SnBrCl (Pnma, no. 62) | HSE06 | calculated bandgap energy: 3.36 eV
MgNi2Sn (Fm-3m, no. 225) | r²SCAN | calculated bandgap energy: 0.00 eV
Nb2AlB2 (Cmmm, no. 65) | r²SCAN | calculated bandgap energy: 0.00 eV
Cs2NaBiBr6 (I4/m, no. 87) | r²SCAN+rVV10 | calculated bandgap energy: 3.55 eV
KSbF4 (P4/nmm, no. 129) | HSE06 | calculated bandgap energy: 1.25 eV
Ca2NH (Fd-3m, no. 227) | HSE06 | calculated bandgap energy: 2.47 eV
AgNbCl6 (C2, no. 5) | r²SCAN+rVV10 | calculated bandgap energy: 1.79 eV
MgPdSe (F-43m, no. 216) | r²SCAN+rVV10 | calculated bandgap energy: 0.00 eV
Zr4ON4 (I4/m, no. 87) | r²SCAN | calculated bandgap energy: 0.00 eV
ReTe2 (F-43m, no. 216) | HSE06 | calculated bandgap energy: 0.62 eV
RbCaRhH6 (F-43m, no. 216) | HSE06 | calculated bandgap energy: 4.25 eV
CaNbO2N (Pmc2_1, no. 26) | evGW0 | calculated bandgap energy: 3.11 eV [lab value: CaNbO2N (Pnma): optical gap 1.9 eV (powder, diffuse reflectance onset)]
SrGa2P2 (R-3m, no. 166) | PBE | calculated bandgap energy: 0.18 eV
Pb2OF2 (Ibam, no. 72) | HSE06 | calculated bandgap energy: 3.82 eV
BaI2·H2O (Pnma) | HSE06 | calculated bandgap energy: 4.66 eV
HgHCO3 (C2/m) | HSE06+D3 | calculated bandgap energy: 4.81 eV
KCaI3 (R-3) | HSE06 | calculated bandgap energy: 5.30 eV
alpha-Li2O | an optimally tuned hybrid | calculated bandgap energy: 8.40 eV [lab value: optical gap 6.6 eV (optical absorption)]
Hf6OsSb2 (P-62m, no. 189) | r²SCAN | calculated bandgap energy: 0.00 eV
Cd(BH4)2 (P-4n2) | HSE06 | calculated bandgap energy: 5.26 eV
Ba3CuZnSb3 (Amm2, no. 38) | HSE06 | calculated bandgap energy: 0.00 eV
MnGa4 (Im-3m, no. 229) | r²SCAN | calculated bandgap energy: 0.00 eV [lab value: band gap 0 eV (a metal, no gap)]
RaBaCu4As4 (P4mm, no. 99) | r²SCAN | calculated bandgap energy: 0.00 eV
CsYS2 (P6_3/mmc, no. 194) | HSE06 | calculated bandgap energy: 3.17 eV
Cu2CoAlO4 (P2/m, no. 10) | HSE06 | calculated bandgap energy: 2.32 eV
AgAuCl4 (C2/c) | HSE06 | calculated bandgap energy: 1.85 eV
LaSnO2Cl (I4mm, no. 107) | r²SCAN | calculated bandgap energy: 3.00 eV
CdZr(BO3)2 (R-3, no. 148) | HSE06 | calculated bandgap energy: 5.88 eV
ScTaC2 (I4_1/amd, no. 141) | r²SCAN | calculated bandgap energy: 0.00 eV
LiCoO2 (P-3m1, no. 164) | r²SCAN+U | calculated bandgap energy: 2.88 eV
RaPb2F6 (Immm), no spin | HSE06 | calculated bandgap energy: 5.76 eV
Ba(BrO3)2 (Cm) | HSE06 | calculated bandgap energy: 5.33 eV